Computed values

Cu2CdGeS4 (space group I-42m, tetragonal), B on the Ge site, 1-in-4 replacement | r2SCAN | lattice constant a: 5.440 Å | unit-cell parameter c: 10.34 Å | avg. dopant–NN distance (4 neighbors): 1.960 Å | lattice volume change on a per-atom basis: -3.335 %
TiPdTe4 (space group P-3m1, trigonal) | r²SCAN+rVV10 | lattice constant a: 3.932 Å | unit-cell parameter c: 11.88 Å
Al5B20CN24 (space group P1, triclinic) | r2SCAN | lattice constant a: 6.533 Å | b: 8.009 Å | unit-cell parameter c: 8.024 Å
MgPt4Zn3 (space group I4/mmm, tetragonal), Cd on the Zn site (next to 4 Mg and 8 Pt), 1-in-15 replacement | r2SCAN | lattice constant a: 4.086 Å | unit-cell parameter c: 13.99 Å | avg. dopant–NN distance (12 neighbors): 2.822 Å | lattice volume change on a per-atom basis: 1.108 %
Zn3SSe2 (space group I-4m2, tetragonal) | HSE06 | lattice constant a: 3.967 Å | unit-cell parameter c: 16.82 Å | mass per unit volume: 4.846 g/cc | mean nearest-neighbor separation: 2.416 Å | closest atom–atom distance: 2.375 Å
Hf4AuZnC2 (space group P-6m2, hexagonal), O on the C site, 1-in-8 replacement | r2SCAN | lattice constant a: 3.267 Å | unit-cell parameter c: 14.05 Å | avg. dopant–NN distance (6 neighbors): 2.306 Å | lattice volume change on a per-atom basis: -0.605 %
WSTe, Sb on the Te site in a sheet, 1-in-12 replacement | r2SCAN | lattice constant a: 3.359 Å | b: 5.802 Å | thickness between the outermost atoms: 3.844 Å | avg. dopant–NN distance (3 neighbors): 2.784 Å | relative change in area per atom: -0.223 %
HfZr4CN4 (space group I4mm, tetragonal), O on the N site (site 2 of 4), 1-in-20 replacement | r2SCAN | lattice constant a: 3.251 Å | unit-cell parameter c: 23.03 Å | avg. dopant–NN distance (6 neighbors): 2.368 Å | lattice volume change on a per-atom basis: 0.021 %
Cu2HgSnTe4 (space group I-42m, tetragonal), Rh on the Sn site, 1-in-4 replacement | r2SCAN | lattice constant a: 6.236 Å | unit-cell parameter c: 12.14 Å | avg. dopant–NN distance (4 neighbors): 2.546 Å | lattice volume change on a per-atom basis: -2.564 %
In7P3As4 (space group R3, rhombohedral), O on the P site, 1-in-6 replacement | r2SCAN | lattice constant a: 11.17 Å | unit-cell parameter c: 10.34 Å | avg. dopant–NN distance (4 neighbors): 2.297 Å | lattice volume change on a per-atom basis: -2.445 %
Sr8Ca2B6PN11 (space group P4mm) | r2SCAN | lattice constant a: 7.645 Å | unit-cell parameter c: 7.922 Å
NbAu4 (space group I4/m, tetragonal) | r2SCAN | lattice constant a: 6.408 Å | unit-cell parameter c: 4.238 Å | mass per unit volume: 16.81 g/cc | mean nearest-neighbor separation: 2.844 Å | closest atom–atom distance: 2.842 Å
W2Ir3Co3 (space group P-6m2) | PBEsol | lattice constant a: 5.349 Å | unit-cell parameter c: 4.184 Å
HfZrO4 (space group P-4m2), Ta substituting for Hf, under +1.2% of biaxial strain in the (001) plane, 25% Ta | PBEsol | lattice constant a: 3.612 Å | unit-cell parameter c: 5.079 Å | avg. dopant–NN distance (4 neighbors): 1.974 Å | lattice volume change on a per-atom basis: -0.996 %
Ag3PSe4 (space group Pmn21, orthorhombic) | r2SCAN | lattice constant a: 7.957 Å | b: 7.334 Å | unit-cell parameter c: 6.672 Å | mass per unit volume: 5.718 g/cc | mean nearest-neighbor separation: 2.373 Å | average nearest-neighbor distance around P (CN = 4): 2.233 Å
TaCl3Br (space group Immm, orthorhombic), Se on the Br site, 1-in-8 replacement | r²SCAN+D3(BJ) | lattice constant a: 6.913 Å | b: 8.131 Å | unit-cell parameter c: 9.285 Å | avg. dopant–NN distance (2 neighbors): 2.463 Å | lattice volume change on a per-atom basis: 0.155 %
Cd3Zn4O7 (space group Cm, monoclinic), Mg on the Zn site (site 1 of 4), 1-in-12 replacement | r2SCAN | lattice constant a: 5.780 Å | b: 3.338 Å | unit-cell parameter c: 19.78 Å | avg. dopant–NN distance (4 neighbors): 1.999 Å | lattice volume change on a per-atom basis: 0.038 %
clinopyroxene MgGeO3 | r2SCAN | lattice constant a: 9.594 Å | b: 8.913 Å | unit-cell parameter c: 5.161 Å [experiment: a = 9.604, b = 8.937, c = 5.16 Å (298 K, X-ray powder diffraction, on the paper's own axes)]
WMoS3Se (space group Imm2, orthorhombic) | r²SCAN+D3(BJ) | lattice constant a: 3.201 Å | b: 25.19 Å | unit-cell parameter c: 5.537 Å
CrB-type YSi, Lu on the Y site, 1-in-16 replacement | r2SCAN | lattice constant a: 4.274 Å | b: 10.55 Å | unit-cell parameter c: 3.833 Å | avg. dopant–NN distance (7 neighbors): 2.984 Å | lattice volume change on a per-atom basis: -0.546 %
In4GaB2As7 (space group Imm2), Ge substituting for In (site 2 of 2), 1 in 8 | r2SCAN | lattice constant a: 3.944 Å | b: 28.48 Å | unit-cell parameter c: 5.633 Å | avg. dopant–NN distance (4 neighbors): 2.507 Å | lattice volume change on a per-atom basis: -0.962 %
PtS (space group P42/m, tetragonal), Si on the S site, 12.5% Si-doped | HSE06 | lattice constant a: 6.396 Å | unit-cell parameter c: 6.732 Å | avg. dopant–NN distance (4 neighbors): 2.363 Å | lattice volume change on a per-atom basis: 0.732 %
Na2WO4 (space group Fd-3m, cubic) | PBEsol | lattice constant a: 9.122 Å [experiment: a = 9.13 Å (spinel, 298 K)]
Ti2CSi (space group P63/mmc, hexagonal), Sn on the Si site, 1-in-8 replacement | r2SCAN | lattice constant a: 3.062 Å | unit-cell parameter c: 12.91 Å | avg. dopant–NN distance (6 neighbors): 2.788 Å | lattice volume change on a per-atom basis: 1.951 %
Bi12SnO20 (space group I23, cubic), S on the O site (3-fold site), 1-in-20 replacement | r2SCAN | lattice constant a: 10.37 Å | avg. dopant–NN distance (3 neighbors): 2.714 Å | lattice volume change on a per-atom basis: 3.023 %
SnGeSe2, As on the Se site (next to 2 Ge and 1 Sn) in a sheet, 1-in-16 replacement | PBEsol | lattice constant a: 4.119 Å | b: 8.183 Å | thickness between the outermost atoms: 2.945 Å | relative change in area per atom: -1.155 %
Rh2Ga2Ge (space group P-3m1, trigonal) | r2SCAN | lattice constant a: 4.143 Å | unit-cell parameter c: 5.212 Å
HfCuSn (space group P31m), Li substituting for Cu, 1 in 9 | r2SCAN | lattice constant a: 6.472 Å | unit-cell parameter c: 4.568 Å | avg. dopant–NN distance (8 neighbors): 2.718 Å | lattice volume change on a per-atom basis: 0.281 %
TiWSi (space group Pnma, orthorhombic), Mg on the Ti site, 1-in-8 replacement | r2SCAN | lattice constant a: 6.751 Å | b: 3.367 Å | unit-cell parameter c: 8.070 Å | avg. dopant–NN distance (15 neighbors): 3.009 Å | lattice volume change on a per-atom basis: 0.827 %
Nb3V8Al (space group P3m1, trigonal), Ti on the vanadium site (site 2 of 4), 1-in-24 replacement | r2SCAN | lattice constant a: 5.008 Å | unit-cell parameter c: 8.248 Å | avg. dopant–NN distance (6 neighbors): 2.580 Å | lattice volume change on a per-atom basis: 0.613 %
WC-type RuB | r2SCAN | lattice constant a: 2.857 Å | unit-cell parameter c: 2.845 Å [experiment: a = 2.852, c = 2.855 Å (WC type)]
CsVP2S7 (space group C2) | HSE06 | lattice constant a: 8.629 Å | b: 9.733 Å | unit-cell parameter c: 7.143 Å [experiment: a = 8.601, b = 9.518, c = 6.729 Å (single crystal, 293 K, single-crystal X-ray diffraction, on the paper's own axes)]